Calculated properties

crystal	symmetry	system	functional	remark	result	experiment
Ga6AlN3As4	Imm2	-	PET-OMAD-S (machine-learned potential)	-	formation energy per atom -0.2 eV per atom	-
monoclinic Zn4HgS4Te	Cm, #8	-	Stillinger-Weber (force field)	-	frequency of the lowest Γ-point optical mode (negative values denote imaginary frequencies) 58.43 cm-1	-
monoclinic Cu2HfSSe2	C2/m, #12	-2.4% uniaxial strain along [010]	HSE06	-	calculated smallest valence-to-conduction band gap at the same k-point 1.480 eV; E_strain 4.342 meV/atom; axial stress under uniaxial loading (tensile positive) -2.667 GPa	-
Ruddlesden-Popper strontium orthotitanate	I4/mmm, #139	+4.5% shear strain between [110] and [001]	SCAN	doubtful	average electron effective mass 0.65 m_0	-
rhombohedral HfSn2Se6	R-3, #148	+2% biaxial strain in the (0001) plane, other dimensions held	HSE06+D3	-	mean nearest-neighbor separation 2.710 Å; shortest Sn–neighbor distance in the first coordination shell 2.714 Å; maximum first-shell Sn–neighbour separation r_max 2.715 Å	-
ZrFeOs2B2	Cmmm	spins 120° spiral	HSE06	doubtful	energy difference E − E(ferromagnetic start) 92.95 meV per Fe atom	-
SrZnGa2	Cmcm	-	MACE-MPA-0 (machine-learned potential)	-	V/N 22 A^3/atom	-
Sc3SbO3	C2/m	-	PBEsol	-	first-shell ⟨d⟩ at the Sc site 2.081 Å	-
NiAs-type BaO	P63/mmc	-1% biaxial strain in the (10-10) plane	LDA	-	V/N 19 A^3/atom	-
hexagonal cesium vanadium trichloride	P6_3/mmc, #194	-	r2SCAN+rVV10	doubtful: the run may have ended in a false, metastable or unconverged electronic or spin state	net magnetic moment μ 0.5 μB/atom	-
tetragonal Sr2CrTaO6	P4/mbm, #127	spins alternating (100) planes	HSE06	-	calculated smallest valence-to-conduction band gap at the same k-point 2.689 eV; maximum atom-resolved spin moment 2.786 μB	-
PtCoO2	R-3m	-	HSE06	-	density of states within about 0.2 eV of the Fermi energy 0.063 states/eV per atom	-
La4O4IBr3	I4mm	-	rev-vdW-DF2	-	calculated smallest valence-to-conduction band gap at the same k-point 3.557 eV	-
tetragonal Al4N2AsSb	P-4m2, #115	-	WC	doubtful: it includes the strain energy of another functional's geometry	formation energy per atom -0.5 eV per atom	-
rhombohedral AlGa4NP4	R3m, #160	-4.5% biaxial strain in the (0001) plane	LDA	-	calculated band-gap energy 0.0 eV	-
tetragonal KNaPo	P4/nmm, #129	-	WC	-	median ħω of optical transitions 3.960 eV	-
Cd4Pd2GaAl	P-6m2	-2.4% biaxial strain in the (0001) plane	r2SCAN-L	doubtful	E_strain 14.47 meV/atom	-
hexagonal LaHI2	P6_3/mmc, #194	-	vdW-DF	-	formation energy per atom -1.6 eV per atom	-
MgCu2-type ScNi2	-	-2% uniaxial strain along [001]	HSE06	-	calculated band-gap energy 0.0 eV	-
monoclinic C5FeO5	C2/c, #15	at 3 GPa	HSE06+D3	-	V/N 13 A^3/atom	C5FeO5 (C2/c) at ambient pressure: volume = 16.01 Å³/atom (diffraction)
cubic Mn2FeAs	F-43m, #216	+3% biaxial strain in the (110) plane	PBEsol	doubtful	density 8.633 g/cc; mean nearest-neighbor separation 2.416 Å; shortest Fe–neighbor distance in the first coordination shell 2.407 Å; maximum first-shell Fe–neighbour separation r_max 2.531 Å; strain component in the direction normal to (110) -2.548 %	-
rhombohedral V3Mo3Sb2	R32, #155	-	AM05	-	density of states within about 0.2 eV of the Fermi energy 0.645 states/eV per atom	-
monoclinic C7H10O5	P2_1, #4	at 0.5 GPa	rVV10	-	calculated smallest valence-to-conduction band gap at the same k-point 4.312 eV	-
Fe4Co4SiGe3	P-1	-	r2SCAN	doubtful: this method may have relaxed the cell to another structure than the given one	V/N 12 A^3/atom	-